{"formula": "famatinite (Cu3SbS4)", "case": "uniaxial strain ∥ [001]: -0.5%", "xc": "PBEsol", "V/N [Å^3/atom]": 19.0, "experiment": "unstrained Cu3SbS4 (I-42m): volume 19.55 Å³/atom (diffraction)"}
{"formula": "MnIr3Al2", "sg": "P-3m1", "case": "at 15 GPa", "xc": "r2SCAN", "V/N [Å^3/atom]": 13.0}
{"formula": "RbCsO2", "sg": "C2221", "case": "C2 configuration, 75% heteroatomic pairs", "xc": "SevenNet-l3i5 (machine-learned potential)", "V/N [Å^3/atom]": 24.9}
{"formula": "C7H5F2NO", "sg": "P21", "xc": "LDA", "V/N [Å^3/atom]": 9.1, "experiment": "volume 10.34 Å³/atom (123 K, diffraction)"}
{"formula": "Cu2Sr2O5", "sg": "Pbam", "xc": "PET-OMAD-S (machine-learned potential)", "V/N [Å^3/atom]": 12.1}
{"formula": "MgSc3O", "sg": "Cmcm", "xc": "PBEsol", "V/N [Å^3/atom]": 17.9}
{"formula": "D023 Pd3Mn", "case": "under biaxial strain of +1% in the (100) plane", "xc": "r2SCAN", "V/N [Å^3/atom]": 15.0, "experiment": "unstrained Pd3Mn (I4/mmm): volume 14.83 Å³/atom (diffraction)"}
{"formula": "HgPb5Se3Te3", "sg": "P3m1", "xc": "r2SCAN", "V/N [Å^3/atom]": 31.2}
{"formula": "HgCd4S3Se2", "sg": "Imm2", "xc": "Stillinger-Weber (force field)", "V/N [Å^3/atom]": 26.0}
{"formula": "PtZn3", "sg": "I4/mmm", "xc": "r2SCAN", "V/N [Å^3/atom]": 13.9}
{"formula": "C14H14N4O6", "sg": "P-1", "xc": "r2SCAN+rVV10", "V/N [Å^3/atom]": 8.6, "experiment": "volume 9.58 Å³/atom (150 K, diffraction)"}
{"formula": "CTe2", "sg": "Pbcn", "xc": "r2SCAN+D3(BJ)", "V/N [Å^3/atom]": 34.9}
{"formula": "Sr2Ca2SiGe", "sg": "P-4m2", "xc": "r2SCAN", "V/N [Å^3/atom]": 34.0}
{"formula": "Au3AgPd4V4", "sg": "C2", "case": "under biaxial strain of -0.5% in the (001) plane", "xc": "PBEsol", "remark": "doubtful", "V/N [Å^3/atom]": 14.6}
{"formula": "SnPt3Te8", "sg": "C2/m", "xc": "optB88-vdW", "V/N [Å^3/atom]": 28.5}
{"formula": "Al2NP", "sg": "R3m", "case": "under 2 GPa", "xc": "WC", "V/N [Å^3/atom]": 14.7}
{"formula": "ZnCuAgSiTe4", "sg": "I-4", "xc": "CAM-B3LYP", "V/N [Å^3/atom]": 28.8}
{"formula": "Sn4SSe3", "sg": "C2/m", "case": "uniaxial strain ∥ [001]: -2.4%", "xc": "PBEsol", "V/N [Å^3/atom]": 25.4}
{"formula": "pyrite-type IrO2", "xc": "r2SCAN", "V/N [Å^3/atom]": 9.7, "experiment": "IrO2 (P42/mnm): volume 10.68 Å³/atom (diffraction)"}
{"formula": "Au2Si", "sg": "Fm-3m", "xc": "HSE06", "V/N [Å^3/atom]": 17.9}
{"formula": "LaFe2Ge", "sg": "P63/mmc", "xc": "PBEsol", "V/N [Å^3/atom]": 18.4}
{"formula": "Zn4CdMgSe6", "sg": "P3m1", "xc": "PBEsol", "V/N [Å^3/atom]": 24.0}
{"formula": "Zr2SrBaO6", "sg": "R3m", "case": "under 10 GPa", "xc": "rigid-ion Morse (force field)", "V/N [Å^3/atom]": 13.9}
{"formula": "LaInWO6", "sg": "P312", "xc": "GAM", "V/N [Å^3/atom]": 14.8}